When TaAs (space group I41md) (+2% uniaxial strain along [100]) is calculated with optPBE-vdW, the average volume per atom is 18.0 A^3/atom.
When BaPdZn3 (space group Pm-3m) is calculated with DFT-r2SCAN, the average volume per atom is 23.4 A^3/atom.
We ran PET-OMAD-S+D3(BJ) (machine-learned potential) on TiSOCl6 (space group P-1) and found that its average volume per atom is 22.6 A^3/atom.
We ran HSEsol on Pd3Sn (space group Fm-3m) and found that its average volume per atom is 15.6 A^3/atom. In the lab, Pd3Sn (Pm-3m) shows a volume of 15.71 Å³/atom (diffraction).
When WPt7 (space group Fm-3m) is calculated with BEEF-vdW, the average volume per atom is 15.9 A^3/atom.
When manganese germanium nitride (space group P63/mmc) is calculated with SevenNet-l3i5 (machine-learned potential), the average volume per atom is 11.2 A^3/atom.
We ran DFT-HSE06 on Ni3InSnS2 (space group R-3m) (ε_biax = -1.5% in the (0001) plane) and found that its average volume per atom is 15.7 A^3/atom.
When BaAl2Ga2O7 (space group P63/m) (at 4.5 GPa) is calculated with AM05, the average volume per atom is 11.9 A^3/atom.